Sn3O4 (P21/c) was studied in LDA, where its volume equals 15.8 Å³/atom.
Within MACE-MPA-0+D3(BJ) (machine-learned potential), HgInTeI (P3m1) is found to have a volume of 36.3 Å³/atom.
Hg2MgZnSe4 (I-4) was studied in r²SCAN, where its volume equals 26.9 Å³/atom.
Within MACE-MPA-0 (machine-learned potential), K2CdCl4 (C2/m) is found to have a volume of 28.8 Å³/atom.
scheelite-type CaWO4 was studied in MS2, where its volume equals 13.0 Å³/atom. As measured, CaWO4 (I41/a) has a volume of 13.03 Å³/atom (diffraction).
Within r²SCAN, Sc3ZrPd2 (P4/mmm) is found to have a volume of 19.8 Å³/atom.
PrY3Cu8P8 (I4mm) was studied in GGA-PBEsol, where its volume equals 15.3 Å³/atom.
Fe5Al4Si (P4/mmm) was studied in SevenNet-0 (machine-learned potential), where its volume equals 11.6 Å³/atom.
Within PET-OMat-S (machine-learned potential), Hf2Ir2Co2ZnIn (P-4m2) is found to have a volume of 15.6 Å³/atom.
Sn3Ge2 (R3m) was studied in PET-OMAD-S (machine-learned potential), where its volume equals 29.8 Å³/atom.
Within GGA-PBEsol, Zr2Ir2FeNiAl2 (P-4m2) is found to have a volume of 14.7 Å³/atom.
Within PET-OMAD-S (machine-learned potential), Sr2Cd2P3 (C2/m) is found to have a volume of 23.6 Å³/atom.